Calculated properties

Within LDA, the (001) surface of pyrite-type PtSb2 [Pa-3] (13.1 Å film) (remark: doubtful: the gap is so narrow that the bands may be crossed or inverted) is found to have a theoretical direct band gap of 0.157 eV. In the lab, bulk PtSb2 (Pa-3) shows a smallest direct gap of 0.4 eV. The (010) surface of monoclinic ordered GeSe0.5Te0.5 [Cm] (12.1 Å film) was studied in HSE06@PBE, where its theoretical direct band gap equals 1.290 eV. Within LAK, the (010) surface of orthorhombic Nb2O5 [Pmmn] (19.3 Å film) is found to have a theoretical direct band gap of 2.192 eV. When bulk Nb2O5 (orthorhombic T-phase, Pbam) is measured, the band gap is 3.42 eV (powder, UV-vis spectroscopy). A two-dimensional (2D) nanosheet of trigonal MoSeTe [P-3m1] (1 layer) was studied in HSE06@PBE, where its theoretical direct band gap equals 1.835 eV.